Formula & Space group & System & Functional & Result & experiment \\
\hline
rock-salt ZnO & - & (001) biaxial strain, ε = +0.5% & DFT-PBEsol & density 6.894 g/cm³; mean distance to the nearest neighbour 2.125 Å; shortest distance from O to its first shell of neighbours 2.125 Å; longest distance from O to its first shell of neighbours 2.148 Å; strain normal to the (001) plane -0.581 % & unstrained ZnO (rock salt, Fm-3m): density = 6.91 g/cm³ \\
Tl4Ga4SSe7 & P3m1 & - & r2SCAN+D3(BJ) & density 6.426 g/cm³; mean distance to the nearest neighbour 2.566 Å; lattice constant a 3.899 Å; lattice constant c 33.00 Å; mean distance from the Tl site to its 4 nearest neighbours 2.709 Å & - \\
SrFeCdBi & I4/mmm, no. 139 & - & DFT-PBEsol & density 7.481 g/cm³; mean distance to the nearest neighbour 2.934 Å; lattice constant a 4.410 Å; lattice constant c 21.22 Å; mean distance from the Cd site to its 4 nearest neighbours 3.118 Å & - \\
Zr$_{4}$InAlC$_{2}$ & P-6m2, no. 187 & - & DFT-PBE & density 6.131 g/cm³; mean distance to the nearest neighbour 2.504 Å; lattice constant a 3.342 Å; lattice constant c 14.86 Å; mean distance from the In site to its 12 nearest neighbours 3.272 Å & - \\
cubic SrTiO$_{3}$ & Pm-3m, no. 221 & - & DFT-PBE & density 4.989 g/cm³; mean distance to the nearest neighbour 2.132 Å; lattice constant a 3.938 Å; mean distance from the Ti site to its 6 nearest neighbours 1.969 Å & density = 5.1 g/cm³ (cubic, 298 K), a = 3.9 Å (cubic) \\
CdHgSSe & P3m1, no. 156 & - & DFT-PBEsol & density 6.551 g/cm³; mean distance to the nearest neighbour 2.571 Å; lattice constant a 4.234 Å; lattice constant c 6.924 Å; mean distance from the Hg site to its 4 nearest neighbours 2.613 Å & - \\
1T-HfSe2 & P-3m1 & - & PBE+D3(BJ) & density 7.669 g/cm³; mean distance to the nearest neighbour 2.669 Å; lattice constant a 3.717 Å; lattice constant c 6.087 Å; mean distance from the Se site to its 3 nearest neighbours 2.669 Å & density = 7.46 g/cm³, a = 3.75 Å (hexagonal) \\
CdZnSe$_{2}$ & R3m, no. 160 & - & DFT-PBEsol & density 5.547 g/cm³; mean distance to the nearest neighbour 2.489 Å; lattice constant a 4.129 Å; lattice constant c 20.42 Å; mean distance from the Se site to its 4 nearest neighbours 2.539 Å & - \\
BaH2 & Pnma & - & DFT-r2SCAN & density 4.185 g/cm³; mean distance to the nearest neighbour 2.665 Å; lattice constant a 6.792 Å; lattice constant b 4.146 Å; lattice constant c 7.852 Å; shortest distance from Ba to another atom 2.599 Å & density = 4.21 g/cm³ (C29), a = 6.81, b = 4.168, c = 7.87 Å (powder X-ray diffraction, on the paper's own axes) \\
Al5Sb4As & R3m & - & DFT-PBEsol & density 4.129 g/cm³; mean distance to the nearest neighbour 2.605 Å; lattice constant a 4.295 Å; lattice constant c 52.63 Å; mean distance from the Al site to its 4 nearest neighbours 2.632 Å & - \\
2H-MoTe$_{2}$ & P6$_{3}$/mmc, no. 194 & - & rev-vdW-DF2 & density 7.666 g/cm³; mean distance to the nearest neighbour 2.731 Å; lattice constant a 3.534 Å; lattice constant c 14.07 Å; shortest distance from Mo to another atom 2.731 Å & density = 7.7 g/cm³, a = 3.519, c = 13.964 Å (2H, slightly Te-deficient, MoTe2-x with x 0.01-0.1) \\
BaPbTi2O6 & Pmm2 & - & DFT-PBE & density 6.353 g/cm³; mean distance to the nearest neighbour 2.025 Å; lattice constant a 3.908 Å; lattice constant b 7.802 Å; lattice constant c 4.597 Å; mean distance from the Pb site to its 12 nearest neighbours 2.921 Å & - \\
Ba$_{2}$LaNi$_{3}$O$_{7}$ & Pmmm, no. 47 & - & DFT-PBE & density 6.506 g/cm³; mean distance to the nearest neighbour 2.117 Å; lattice constant a 3.881 Å; lattice constant b 3.915 Å; lattice constant c 11.78 Å; mean distance from the Ni site to its first shell of neighbours 1.974 Å & - \\
Ta$_{6}$GeSi & Pm-3, no. 200 & (001) biaxial strain, ε = +1% & DFT-r2SCAN & density 14.44 g/cm³; mean distance to the nearest neighbour 2.629 Å; shortest distance from Ge to its first shell of neighbours 2.864 Å; longest distance from Ge to its first shell of neighbours 2.896 Å; strain normal to the (001) plane -0.757 % & - \\
ZrSi7C8 & Pm & - & DFT-r2SCAN & density 3.606 g/cm³; mean distance to the nearest neighbour 1.895 Å; lattice constant a 5.456 Å; lattice constant b 3.138 Å; lattice constant c 10.33 Å; β of the conventional cell 90.46 ° & - \\
TaReTe$_{4}$ & P-6m2, no. 187 & - & rev-vdW-DF2 & density 9.311 g/cm³; mean distance to the nearest neighbour 2.753 Å; lattice constant a 3.656 Å; lattice constant c 13.52 Å; mean distance from the Ta site to its 6 nearest neighbours 2.797 Å & - \\
W$_{2}$CoAl$_{5}$ & P4/mmm, no. 123 & - & DFT-PBEsol & density 8.169 g/cm³; mean distance to the nearest neighbour 2.642 Å; lattice constant a 3.736 Å; lattice constant c 8.177 Å; mean distance from the Co site to its 12 nearest neighbours 2.680 Å & - \\
SnReTe$_{4}$ & P2/m, no. 10 & - & rev-vdW-DF2 & density 8.022 g/cm³; mean distance to the nearest neighbour 2.737 Å; lattice constant a 6.049 Å; lattice constant b 3.639 Å; lattice constant c 7.715 Å; β of the conventional cell 96.48 ° & - \\
PbGe & F-43m, no. 216 & - & DFT-PBE & density 6.929 g/cm³; mean distance to the nearest neighbour 2.793 Å; lattice constant a 6.449 Å; mean distance from the Pb site to its 4 nearest neighbours 2.793 Å & - \\
MoW$_{3}$S$_{8}$ & Pmm2, no. 25 & - & PBE+D3(BJ) & density 7.198 g/cm³; mean distance to the nearest neighbour 2.404 Å; lattice constant a 3.153 Å; lattice constant b 12.11 Å; lattice constant c 5.461 Å; mean distance from the Mo site to its 6 nearest neighbours 2.403 Å & - \\
Heusler MnNi$_{2}$Ge & Fm-3m, no. 225 & uniaxial strain ∥ [001]: -1.5% & DFT-PBEsol & density 8.717 g/cm³; mean distance to the nearest neighbour 2.475 Å; shortest distance from Ge to its first shell of neighbours 2.475 Å; longest distance from Ge to its first shell of neighbours 2.475 Å; mean transverse strain 0.755 % & - \\
HfGeO$_{4}$ & Pc, no. 7 & - & DFT-PBEsol & density 8.426 g/cm³; mean distance to the nearest neighbour 1.868 Å; lattice constant a 4.835 Å; lattice constant b 4.899 Å; lattice constant c 5.276 Å; β of the conventional cell 96.32 ° & - \\
SnCdO$_{2}$ & Cmc2$_{1}$, no. 36 & 1 GPa & rev-vdW-DF2 & density 7.245 g/cm³; mean distance to the nearest neighbour 2.142 Å; mean distance from the Cd site to its 2 nearest neighbours 2.344 Å & - \\
HfZr$_{2}$CN$_{2}$ & P-3m1, no. 164 & - & DFT-PBEsol & density 9.252 g/cm³; mean distance to the nearest neighbour 2.259 Å; lattice constant a 3.239 Å; lattice constant c 7.922 Å; mean distance from the Zr site to its 6 nearest neighbours 2.316 Å & - \\
Mg$_{3}$ZnO$_{4}$ & P-43m, no. 215 & (001) biaxial strain, ε = -1% & DFT-PBE & density 3.454 g/cm³; mean distance to the nearest neighbour 1.988 Å; shortest distance from O to its first shell of neighbours 1.984 Å; longest distance from O to its first shell of neighbours 2.015 Å; strain normal to the (001) plane 1.386 % & - \\
TaW & Cmmm & - & DFT-PBEsol & density 18.36 g/cm³; mean distance to the nearest neighbour 2.762 Å; lattice constant a 3.206 Å; lattice constant b 4.577 Å; lattice constant c 4.498 Å; mean distance from the Ta site to its 8 nearest neighbours 2.778 Å & - \\
Nb$_{5}$Sn$_{3}$ & I4/mcm, no. 140 & - & DFT-PBE & density 8.631 g/cm³; mean distance to the nearest neighbour 2.827 Å; lattice constant a 7.117 Å; lattice constant c 12.47 Å; mean distance from the Sn site to its first shell of neighbours 2.899 Å & - \\
Sc$_{2}$InGaO$_{6}$ & P1, no. 1 & P1 ordering, 57% unlike pairs & DFT-PBE & density 4.923 g/cm³; mean distance to the nearest neighbour 1.988 Å; lattice constant a 6.047 Å; lattice constant b 6.408 Å; lattice constant c 7.253 Å & - \\
Cs2NaSbCl6 double perovskite & Fm-3m & - & DFT-PBEsol & density 3.367 g/cm³; mean distance to the nearest neighbour 2.873 Å; lattice constant a 10.71 Å; mean distance from the Sb site to its 6 nearest neighbours 2.633 Å & a = 10.778 Å (X-ray powder diffraction) \\
CuGe$_{2}$SnO$_{5}$ & P3m1, no. 156 & - & rev-vdW-DF2 & density 5.096 g/cm³; mean distance to the nearest neighbour 2.021 Å; lattice constant a 3.173 Å; lattice constant c 15.23 Å; mean distance from the Cu site to its 3 nearest neighbours 1.833 Å & - \\
Ge3Sn & P3m1 & - & DFT-PBEsol & density 5.436 g/cm³; mean distance to the nearest neighbour 2.524 Å; lattice constant a 4.168 Å; lattice constant c 13.67 Å; mean distance from the Sn site to its 4 nearest neighbours 2.605 Å & - \\
InP & - & (001) biaxial strain, ε = +0.5% & DFT-PBE & density 4.550 g/cm³; mean distance to the nearest neighbour 2.585 Å; shortest distance from P to its first shell of neighbours 2.585 Å; longest distance from P to its first shell of neighbours 2.585 Å; strain normal to the (001) plane -0.528 % & unstrained InP (cubic -43m, F-43m): density = 4787 kg/m³ \\